Calculated properties

## SnAl2MgO6 (R3, #146), +1.5% biaxial strain in the (0001) plane, other dimensions held
HSE06 hybrid DFT results
calculated smallest valence-to-conduction band gap at the same k-point: 4.987 eV

## wurtzite gallium arsenide (P6_3mc, #186), -1.5% biaxial strain in the (11-20) plane, other dimensions held
SCAN0 results
calculated smallest valence-to-conduction band gap at the same k-point: 2.212 eV
experiment: unstrained GaAs (F-43m): band gap = 1.42 eV (300 K, bulk)

## Rb2P2SO5 (Imm2, #44), on the lattice of Cs2P2SO5
HISS results
calculated smallest valence-to-conduction band gap at the same k-point: 6.121 eV

## AsFCl2 (Cm), at 1.5 GPa
DD-RSH-CAM results
calculated smallest valence-to-conduction band gap at the same k-point: 5.812 eV

## Na3Cs3P2 (R-3m, #166)
HSE06 hybrid DFT results
calculated smallest valence-to-conduction band gap at the same k-point: 1.075 eV

## MoWSn2S8 (P3m1, #156)
HSEsol results
calculated smallest valence-to-conduction band gap at the same k-point: 1.269 eV

## LaIBr2 (Cmc2_1, #36), +2% uniaxial strain along [100]
LDA (VWN) results
calculated smallest valence-to-conduction band gap at the same k-point: 2.538 eV

## K2BeGeTe4 (I-4), +3% biaxial strain in the (001) plane
DD-r2SCANH results
calculated smallest valence-to-conduction band gap at the same k-point: 2.309 eV

## Ge4SSeTe2 (R3m, #160), -0.5% biaxial strain in the (0001) plane
r2SCAN meta-GGA results
calculated smallest valence-to-conduction band gap at the same k-point: 0.814 eV

## AlGa2In2Sb5 (Imm2, #44)
r2SCANh results
calculated smallest valence-to-conduction band gap at the same k-point: 0.908 eV

## HfSi2C3 (Imm2, #44)
PBE0-1/3 results
calculated smallest valence-to-conduction band gap at the same k-point: 2.441 eV

## Cd3BeTe4 (R3m, #160)
HSE06 hybrid DFT results
calculated smallest valence-to-conduction band gap at the same k-point: 1.845 eV

## Ag2SiS3 (Cmc21)
HISS results
calculated smallest valence-to-conduction band gap at the same k-point: 3.303 eV

## Hg2Li2RbCsSe4 (Cmm2, #35)
GW (G0W0 from PBEsol) results
calculated smallest valence-to-conduction band gap at the same k-point: 3.276 eV

## monoclinic copper germanium sulfide (Cc, #9), +0.8% uniaxial strain along [001]
HISS results
calculated smallest valence-to-conduction band gap at the same k-point: 1.972 eV
strain-induced change in total energy: 0.390 meV atom⁻¹
uniaxial stress (tension positive): 0.860 GPa
experiment: unstrained Cu2GeS3 (Cc): band gap = 1.59 eV (exciton photoluminescence)

## Ca4Au2AsP (P2/m)
HISS results
calculated smallest valence-to-conduction band gap at the same k-point: 0.742 eV

## CdSrBaTeO6 (Cm, #8), on the lattice of BaSrZnTeO6
DFT (PBEsol) results
calculated smallest valence-to-conduction band gap at the same k-point: 2.099 eV

## pyrochlore La2Hf2O7 (Fd-3m)
SCAN+rVV10 results
calculated smallest valence-to-conduction band gap at the same k-point: 4.882 eV

## SnF3 (C2/m)
HSE06+D3 results
calculated smallest valence-to-conduction band gap at the same k-point: 3.255 eV

## Zn3MgSTe3 (R3m, #160), on the lattice of CdZn3STe3
HSE06 hybrid DFT results
calculated smallest valence-to-conduction band gap at the same k-point: 2.057 eV

## ZrLu2O5 (C2/c, #15)
DD-RSH-CAM results
calculated smallest valence-to-conduction band gap at the same k-point: 7.581 eV

## anatase TiO2 (I41/amd), +0.5% uniaxial strain along [110]
HSE06 hybrid DFT results
calculated smallest valence-to-conduction band gap at the same k-point: 3.968 eV
experiment: unstrained TiO2 (anatase, I41/amd): smallest direct gap = 3.98 eV (experiment quoted from earlier work)

## HZO (HfZrO4) (Pmn2_1, #31), +3% uniaxial strain along [100], other dimensions held
DFT (PBEsol) results
calculated smallest valence-to-conduction band gap at the same k-point: 3.297 eV

## ZnBaBO3F (P-6, #174), +2% biaxial strain in the (11-20) plane
RS-DDH results
calculated smallest valence-to-conduction band gap at the same k-point: 7.447 eV